Computed values

We ran HSE06@PBE on a sheet of GeSb2Se2Te2 (-1.5% biaxial strain in its plane) (remark: doubtful) and found that its valence band maximum below the vacuum level is 5.76 eV.

We ran LDA on hexagonal MoSSe (P-6m2, hexagonal) (-1% biaxial strain parallel to (0001)) and found that its mean atomic volume is 17.8 Å³ per atom.

When rhombohedral ordered CdSe0.5Te0.5 (R3m, rhombohedral) is calculated with r²SCAN, the mean atomic volume is 32.0 Å³ per atom.

When Lu2ScAl9 (P-3m1) is calculated with PBEsol (remark: doubtful: it includes the strain energy of another functional's geometry), the enthalpy of formation is -0.44 eV atom⁻¹.

We ran PBE+SOC on a nanosheet of ordered HfSe1.5S1.5 (remark: doubtful) and found that its electron affinity is 5.29 eV.

We ran LDA on B2 RhAl (Pm-3m, cubic) and found that its incompressibility is 225 GPa.

When c-BAs is calculated with LDA (remark: without LO-TO splitting), the highest Γ-point phonon frequency is 699 cm^-1. Experiment gives it a highest zone-centre phonon of 698 cm⁻¹ (zinc blende, single crystal, 294 K, Raman spectroscopy).

We ran rVV10 on 3R-WSe2 and found that its Voigt–Reuss–Hill shear modulus is 32.49 GPa, its VRH-averaged elastic modulus E is 80.49 GPa, its c11 is 176.2 GPa, its c12 is 38.47 GPa and its c13 is 16.68 GPa. In experiments on WSe2 (P63/mmc), the Young's modulus is 258.6 GPa (monolayer).

When SrInVO4 (I4mm) is calculated with PET-OMat-S (machine-learned potential), the mean atomic volume is 13.4 Å³ per atom.

When SnC (P63mc) (+3% uniaxial strain along [1-100]) is calculated with PBE, the average electron effective mass is 0.06 mₑ.

We ran PET-OMat-S (machine-learned potential) on tetragonal NaAg2BN2 (I4/mmm, tetragonal) and found that its mean atomic volume is 14.7 Å³ per atom.

We ran HSE06 on MgF2 (Pnma) and found that its computed direct gap E_g,dir is 8.297 eV. As measured, MgF2 (P42/mnm) has a band gap of 12.2 eV.

When monoclinic Pt2ZnCoO4 (P2/m, monoclinic) ((100) biaxial strain, ε_∥ = -3%, ε_⊥ = 0) is calculated with PBE, the average DOS within approximately ±0.2 eV of the Fermi level is 0.570 states/eV per atom, the E(ε) − E(0) is 36.81 meV/atom and the average in-plane stress (σ_xx + σ_yy)/2 (tensile > 0) is -18.95 GPa.

When trigonal PbMg2N2 (P-3m1, trigonal) is calculated with PBE (remark: without LO-TO splitting), the highest Γ-point phonon frequency is 450 cm^-1.

When trigonal ZrCr2N3 (P-3m1, trigonal) (constrained to the ZrTi2N3 lattice) is calculated with PBEsol (remark: doubtful), the average DOS within approximately ±0.2 eV of the Fermi level is 0.264 states/eV per atom and the spin polarization near the Fermi level is 0.93 %.

We ran SevenNet-0 (machine-learned potential) on rhombohedral MnO (R-3m, rhombohedral) (remark: doubtful) and found that its mean atomic volume is 11.4 Å³ per atom. As measured, MnO (Fm-3m) has a volume of 10.98 Å³/atom (diffraction).

We ran r²SCAN on Nb2SiN (P4/mmm) (+2.25% shear strain between [110] and [001]) and found that its computed VBM–CBM gap is 0.00 eV.

When TaWMoN3 (R3) (+1.5% biaxial strain in the (0001) plane) is calculated with PET-MAD-S 1.6 (machine-learned potential) (remark: without LO-TO splitting), the highest Γ-point phonon frequency is 497 cm^-1.

We ran PET-MAD-S 1.6 (machine-learned potential) on orthorhombic Al3B5Si (Amm2, orthorhombic) and found that its incompressibility is 161 GPa.

When orthorhombic Ba2SrTi3O9 (Cmmm, orthorhombic) (-2% biaxial strain parallel to (001)) is calculated with rigid-ion Morse (force field), the E(ε) − E(0) is 7.443 meV/atom and the average in-plane stress (σ_xx + σ_yy)/2 (tensile > 0) is -4.882 GPa.

We ran vdW-DF-cx on rhombohedral NiCu2Al (R-3m, rhombohedral) (uniaxial strain ε = +1.5% along [0001]) and found that its average DOS within approximately ±0.2 eV of the Fermi level is 0.610 states/eV per atom, its average Fermi velocity is 4.437 10⁵ m/s, its E(ε) − E(0) is 1.951 meV/atom and its uniaxial normal stress (compression negative) is 3.454 GPa.

We ran PBEsol on tetragonal Ti7Ru3Al4 (P4mm, tetragonal) and found that its average DOS within approximately ±0.4 eV of the Fermi level is 0.813 states/eV per atom.

We ran rSCAN on tetragonal Mn2PtPd5 (P4/mmm, tetragonal) (constrained to the Mn2PtNi5 lattice) and found that its total magnetic moment per atom is 1.08 μB/atom.

When tetragonal ordered AlP0.8As0.2 (I-4, tetragonal) ((001) biaxial strain, ε_∥ = -3%, ε_⊥ = 0) is calculated with PBE, the average electron effective mass is 0.31 mₑ.